DFT results

Calculations on Ba<sub>2</sub>EuReO<sub>6</sub> (space group Fm-3m) with r2SCAN yield an atomic volume of 15.4 Å^3/atom. Calculations on YPt<sub>2</sub>Sn (space group P6<sub>3</sub>/mmc) with r2SCAN yield an atomic volume of 20.2 Å^3/atom. Calculations on Ba<sub>4</sub>S<sub>3</sub> (space group R-3m) with r2SCAN+rVV10 yield an atomic volume of 37.8 Å^3/atom. Calculations on MgHg<sub>2</sub>Cd<sub>2</sub>Se<sub>5</sub> (space group I-4m2) with r2SCAN+rVV10 yield an atomic volume of 28.1 Å^3/atom. Calculations on a random solid solution of AgGaSe<sub>0.5</sub>S<sub>1.5</sub> (space group I-42d) with r2SCAN yield an atomic volume of 22.3 Å^3/atom. With r2SCAN+U, we obtain for a random solid solution of Ti<sub>0.35</sub>V<sub>0.65</sub>O<sub>2</sub> (space group Pnma) an atomic volume of 10.9 Å^3/atom. With r2SCAN, we obtain for Fe<sub>5</sub>O<sub>7</sub> (space group C2/m) an atomic volume of 9.5 Å^3/atom. Calculations on Ag<sub>4</sub>P<sub>2</sub>S<sub>7</sub> (space group C2/c) with r2SCAN yield an atomic volume of 21.4 Å^3/atom. When Ag4P2S7 (C2/c) is measured, the volume is 21.02 Å³/atom (diffraction). Calculations on V3O5 (space group P2/c) with r2SCAN+U yield an atomic volume of 10.3 Å^3/atom. As measured, it has a volume of 10.24 Å³/atom (diffraction). With r2SCAN, we obtain for a random solid solution of AlAs<sub>0.246</sub>P<sub>0.754</sub> (space group F-43m) an atomic volume of 21.1 Å^3/atom. Calculations on a random alloy of In0.945Sb0.055P (space group F-43m) with r2SCAN+rVV10 yield an atomic volume of 25.6 Å^3/atom. With r2SCAN, we obtain for NiIrO<sub>4</sub> (space group I4<sub>1</sub>md) an atomic volume of 9.9 Å^3/atom. Calculations on a random solid solution of Sc<sub>0.65</sub>In<sub>0.35</sub>TaO<sub>4</sub> (space group P2/c) with r2SCAN yield an atomic volume of 11.8 Å^3/atom. With r2SCAN+rVV10, we obtain for a random solid solution of Te<sub>0.148</sub>Zr<sub>0.852</sub>Se<sub>2</sub> (space group P-3m1) an atomic volume of 26.0 Å^3/atom. Calculations on a random alloy of CaMo0.25Mn0.75O3 (space group Pnma) with r2SCAN+U yield an atomic volume of 11.1 Å^3/atom. With r2SCAN, we obtain for Rh3Bi2Se2 (space group C2/m) an atomic volume of 21.2 Å^3/atom. With r2SCAN+rVV10, we obtain for MgCdZn<sub>2</sub>Te<sub>4</sub> (space group I-42m) an atomic volume of 31.0 Å^3/atom. Calculations on NaTcCl5 (space group C2/c) with r2SCAN+rVV10 yield an atomic volume of 23.9 Å^3/atom. With r2SCAN+U+rVV10, we obtain for O1-nickel dioxide (space group P-3m1) an atomic volume of 9.6 Å^3/atom. With r2SCAN, we obtain for a random solid solution of SrSn<sub>0.25</sub>Zr<sub>0.75</sub>O<sub>3</sub> (space group I4/mcm) (remark: The cell didn't keep the structure that is given, since the atoms of one kind of site moved 0.35 Å together, so its values are those of a distorted form) an atomic volume of 13.8 Å^3/atom. Calculations on Ce<sub>3</sub>IBr<sub>7</sub> (space group P3m1) with r2SCAN+rVV10 yield an atomic volume of 39.9 Å^3/atom. Calculations on CH<sub>3</sub>N<sub>5</sub>OZn (space group Pbcm) with r2SCAN+rVV10 yield an atomic volume of 9.6 Å^3/atom. In the lab, it shows a volume of 9.96 Å³/atom (293 K, diffraction). With r2SCAN+U+rVV10, we obtain for V3TeBr4Cl3 (space group P1) an atomic volume of 25.9 Å^3/atom. With r2SCAN+rVV10, we obtain for a random solid solution of BP<sub>0.375</sub>N<sub>0.625</sub> (space group P6<sub>3</sub>/mmc) (remark: The cell didn't keep the structure that is given, since its atoms moved up to 1.5 Å from their sites, the atoms of one kind of site moved 0.48 Å together and it was strained by 20%, so its values are those of a distorted form) an atomic volume of 13.5 Å^3/atom.